Simulation summary

According to Boltzmann equation in r²SCAN, Mg₂SeS (P-4m2) has a lattice thermal conductivity anisotropy ratio κ_max/κ_min at room temperature (BTE, r2SCAN) of 1.29, a smallest eigenvalue of the κL tensor at room temperature (r2SCAN-BTE) of 17.15 W/mK, a r2SCAN average phonon linewidth-to-frequency ratio at room temperature of 0.7 % and an isotropic average of the lattice thermal conductivity tensor at room temperature (Boltzmann transport, r2SCAN meta-GGA) of 20.44 W/mK. At the r²SCAN+rVV10 level, BiBO3 (R-3c) shows a shear modulus G of 45 GPa and a Young modulus of 122 GPa. At the r²SCAN level, MoRe₂B₆ (Cmcm) shows a mass density of 10.70 g/cc, an energy relative to competing phases of 29 meV per atom, a cohesion energy of 6.86 eV per atom and a total density of states (TDOS) at EF of 0.28 per eV per atom. According to r²SCAN+rVV10, Be₂SeS (P-4m2) (temperature: 300) has a lattice thermal conductivity along the most conductive direction at room temperature (BTE, r2SCAN) of 88.89 W/mK, an average lattice thermal conductivity κL at room temperature without isotope scattering (Boltzmann transport equation, r2SCAN) of 106.15 W/mK, a four-phonon contribution to the total scattering rate of heat-carrying phonons at room temperature (BTE, r2SCAN) of 4.5 %, a cutoff MFP giving half of the total lattice thermal conductivity at room temperature by the BTE with the r2SCAN meta-GGA of 212.3 nm, a lattice thermal conductivity along the a axis at room temperature from the Boltzmann transport equation with r2SCAN of 88.89 W/mK and a κ_lat,b (300 K, BTE, r2SCAN) of 88.89 W/mK. According to r²SCAN+U, CuZnVO₄ (C222₁) has a bulk modulus B of 72 GPa. At the r²SCAN level, the (0001) surface of Mg₃Ga₃N₅ (R3m) (remark: may be polar) shows a surface energy per unit area of 1.70 J/m^2. According to r²SCANh, Hf₂(CN₂)F₆ (Cmmm) has a V/N of 16.6 Å³/atom. At the r²SCAN level, Y₃ONS₂ (C2/m) shows a magnetic moment per atom of 0.00 μB per atom. At the r²SCAN level, Cu3GaS4 (P-43m) shows a bulk modulus B of 89 GPa. At the r²SCAN level, SrRu₂Rh₂B₄ (P-4) shows a calculated electronic band gap of 0.00 eV. At the r²SCAN level, Zr₆TaSbO₁₇ (Ima2) shows an E_form of -3.33 eV per atom. According to r²SCAN, Ti₇Cd₃C₄ (R-3m) (remark: the magnetic order is undecided) has a maximum local moment m_max of 1.24 μ_B, a magnetisation μ0M of 0.00 T, a magnitude of the spin polarisation P at the Fermi energy of 0.00 % and an energy of the lowest non-ferromagnetic order relative to the ferromagnetic state of -1 meV per magnetic atom. According to r²SCAN, the (11-24) surface of hexagonal dinickel silicide (spin polarization neglected) has a surface energy per unit area of 2.00 J/m^2. At the Boltzmann transport in two models of scattering (r²SCAN's bands fitted to HSE06's, with spin-orbit coupling) level, CaSnBi2 (I-42d) (temperature: 300, bands: hse06, doping: 20) shows a two-signed Seebeck coefficient at room temperature of -28 uV/K. At the GGA-PBEsol level, TaNb2MoS2 (P4mm) shows a V/N of 16.1 Å³/atom. At the r²SCAN level, LaSbSiO₆ (P312) shows an ε∞ (r2SCAN) of 3.58. At the the Boltzmann equation for a metal (on r²SCAN's electron-phonon coupling, with PBEsol's spin-orbit correction) level, Co₂PdTe₄ (Fd-3m) shows an electron λ_mfp (300 K, r2SCAN, any SOC correction applied) of 7.5 nm, a phonon-limited electrical resistivity at room temperature (r2SCAN, including any spin-orbit correction) of 64.29 μΩ cm, a r2SCAN resistivity of a square wire of width 8 nm at room temperature, including any spin-orbit correction of 108.2 μΩ cm, an electron mean free time in the Drude model at room temperature of 13.6 fs, a maximum-to-minimum directional resistivity ratio from r2SCAN with any spin-orbit coupling correction of 1.00 and an electrical resistivity due to phonon scattering at room temperature in the direction of highest conductivity (r²SCAN plus any spin-orbit coupling correction) of 64.29 μΩ cm. According to PBEsol, with HSE06's band energies, chalcopyrite copper aluminum ditelluride has a hole weighted mobility μw of 120 cm²/Vs and a μp in the basal plane of a uniaxial (tetragonal, trigonal or hexagonal) crystal of 300 cm²/Vs. At the r²SCAN+rVV10 level, the (10-11) surface of KCd₄P₃ (R-3m) shows a surface energy per unit area of 0.63 J/m^2. At the r²SCANh level, dolomite-type barium titanium borate (R-3) shows a V/N of 12.0 Å³/atom. Experiment gives it a volume of 11.92 Å³/atom (diffraction). According to r²SCAN, Ti6Os5Zn (P4/mmm) has a line resistivity at 8 nm linewidth and 300 K (square cross-section, r2SCAN) of 45.0 μΩ cm. According to r²SCAN+rVV10, HgCd₂S₃ (I-4m2) (temperature: 300) has a lattice thermal conductivity along the most conductive direction at room temperature (BTE, r2SCAN) of 1.48 W/mK, an average lattice thermal conductivity κL at room temperature without isotope scattering (Boltzmann transport equation, r2SCAN) of 1.22 W/mK, a Γ_4ph/Γ_total of heat-carrying phonons (r2SCAN+vdW, 300 K) of 39 %, a cutoff MFP giving half of the total lattice thermal conductivity at room temperature by the BTE with the r2SCAN meta-GGA of 6.9 nm, a lattice thermal conductivity along the a axis at room temperature from the Boltzmann transport equation with r2SCAN of 1.48 W/mK and a κ_lat,b (300 K, BTE, r2SCAN) of 1.48 W/mK. At the HSE level, Cu2ZnPtO4 (Cmmm) (temperature: 300) shows a HSE06-BTE ratio of four-phonon to total scattering for heat-conducting modes at room temperature of 20.4 % and a HSE06 BTE mean free path Λ50 at 50% thermal conductivity accumulation at room temperature of 52.0 nm. At the r²SCAN level, LaPdSi3 (I4mm) shows a V/N of 18.4 Å³/atom.